Calculated properties

strained cells' levels (r2SCAN, without spin-orbit coupling) predicts that triclinic Cu$_{2}$ZnGeTeS$_{3}$ (P1, no. 1) (temperature: 600, bands: hse06, carriers: electrons, doping: 19) has an electron deformation potential of 5.6 eV.
r2SCAN+rVV10 predicts that CaBi2O4 (C2/m) has a κ$_{L}$ along a at 300 K (BTE, r2SCAN) of 2.80 W/(m K), a b-axis κ$_{l}$ at T = 300 K obtained by solving the BTE with the r²SCAN functional of 6.35 W/(m K), a c-axis lattice thermal conductivity at 300 K from the Boltzmann transport equation with r2SCAN of 3.21 W/(m K), a phonon MFP at 50% of cumulative κ$_{L}$ at 300 K from the Boltzmann transport equation with r2SCAN of 14.4 nm, a Tr(κ$_{L}$)/3 of the isotopically pure material at 300 K (BTE, r2SCAN functional) of 4.10 W/(m K) and a four-phonon scattering rate of heat-carrying phonons normalized to their total rate at 300 K (Boltzmann equation, r2SCAN functional) of 10.9 %.
r2SCAN, harmonic predicts that TaNb4Se2S2 (C2/m) has a r2SCAN frequency of the lowest optical mode at Γ (negative values denote imaginary frequencies) of 113 cm^-1, a r2SCAN frequency of the highest-lying Γ phonon before the LO-TO correction of 352 cm^-1, a lowest phonon frequency at cell-doubling wave vectors from r2SCAN (negative values denote imaginary modes) of -20 cm^-1, a r²SCAN minimum phonon frequency (negative if imaginary, otherwise set to 0) of -28 cm^-1 and a highest r2SCAN phonon frequency of 357 cm^-1.
r²SCAN predicts that Mg2CdSeS2 (Cmc21) has an optical dielectric constant calculated with r2SCAN of 4.46.
r2SCAN+DMFT at 600 K gives orthorhombic CuRuO$_{4}$ (Cmmm, no. 65) (double counting: following, bands: r2scan, kelvin: 600) a relative change in resistivity for a tenfold reduction in the assumed scattering rate of 82 %.
r²SCAN predicts that a (112) slab of monoclinic Ti$_{5}$Sn$_{2}$ (C2/m, no. 12) has a surface energy of 1.4 J/m2.
HSE predicts that orthorhombic K$_{2}$PtS$_{2}$ (Immm, no. 71) has a calculated min. direct gap of 3.09 eV.
r2SCAN+rVV10 gives a (301) slab of tetragonal Mn$_{2}$Pd$_{6}$Cu (P4$_{2}$/mnm, no. 136) a work function Φ of 4.9 eV.
r2SCAN+U gives La2FeCrO6 (P21/c) an incompressibility of 180 GPa.
HSE06+D3 gives InBi (P63mc) a formation energy per atom of 0.1 eV/atom.
GGA-PBEsol predicts that tetragonal BaPdSi$_{3}$ (I4mm, no. 107) has a formation energy per atom of -0.6 eV/atom.
r²SCAN gives orthorhombic Mg$_{2}$ZnTe$_{3}$ (Cmc2$_{1}$, no. 36) a theoretical density of 4.29 g cm⁻³, an E$_{hull}$ (compound itself excluded from the hull) of 12 meV atom⁻¹ and a cohesive energy per atom of 2.84 eV/atom.
r²SCAN predicts that tetragonal Sc$_{4}$IrIn$_{3}$ (P4/mmm, no. 123) has a theoretical density of 7.10 g cm⁻³, an E$_{hull}$ (compound itself excluded from the hull) of 5 meV atom⁻¹ and a D(E$_{F}$) of 0.49 per eV per atom.
r²SCAN predicts that monoclinic CuAuS$_{3}$ (C2/c, no. 15) has a net magnetization of 0.0 μ_B/atom.
r²SCAN gives monoclinic FeCo$_{6}$ (C2/m, no. 12) a net magnetization of 2.0 μ_B/atom.
r2SCAN, with independent particles predicts that orthorhombic NaYIrO$_{4}$ (Amm2, no. 38) has an extinction coefficient κ of the film at a wavelength of 365 nm of 0.35 and a refractive index n of the film at 365 nm of 2.41.
vdW-DF-cx predicts that monoclinic InAsSe (C2/m, no. 12) has a net magnetization of 0.0 μ_B/atom.
r²SCAN gives cubic RuTe$_{2}$ a theoretical density of 8.85 g cm⁻³, an E$_{hull}$ (compound itself excluded from the hull) of 11 meV atom⁻¹ and a cohesive energy per atom of 4.00 eV/atom. In the lab, it shows a density of 9.066 g/cm³ (pyrite).
r²SCAN gives alpha-BaZn$_{2}$As$_{2}$ (Pnma, no. 62) a calculated band gap E$_{g}$ of 0.5 eV. In experiments on BaZn2As2 (tetragonal ThCr2Si2-type (beta), I4/mmm), the band gap is 0.23 eV (ceramic, four-probe dc conductivity).
a fit to the RPA's screening (on r2SCAN's bands) gives stannite CuZn$_{2}$GaSe$_{4}$ (I$\bar{4}$2m, no. 121) a range-separation parameter of 1.22 Å⁻¹.
r2SCAN+rVV10 predicts that a (102) slab of kesterite Cu$_{2}$ZnGeTe$_{4}$ has a surface energy of 0.6 J/m2.
anisotropic Eliashberg theory in r2SCAN predicts that cubic Pt$_{3}$Ga$_{7}$ (Im$\bar{3}$m, no. 229) has a superconducting transition temperature from anisotropic Eliashberg theory with the r2SCAN functional of 0.0 K.
Boltzmann equation in the hybrid HSE06 gives GaSb (temperature: 300) an orientation-averaged phonon thermal conductivity at 300 K calculated with the HSE06 hybrid functional of 39.5 W/(m K), a HSE06 Boltzmann-transport lattice thermal conductivity κ$_{l}$ along the poorest-conducting direction at 300 K of 39.48 W/(m K), a ratio of largest to smallest principal lattice thermal conductivity at 300 K from the phonon Boltzmann equation at the HSE06 level of 1.00, a mean relative phonon linewidth at 300 K (BTE, HSE06) of 0.46 % and a coherence (tunnelling) conductivity normalised to total κ$_{L}$ at 300 K (HSE06 + BTE) of 0.39 %. Experimentally, it has a thermal conductivity of 0.35 W/(cm K) (cubic, 298 K).
r²SCAN gives tetragonal MgZr$_{3}$Pd$_{12}$ (P4/mmm, no. 123) a shear modulus μ of 79 GPa and a Young's modulus (Y) of 205 GPa.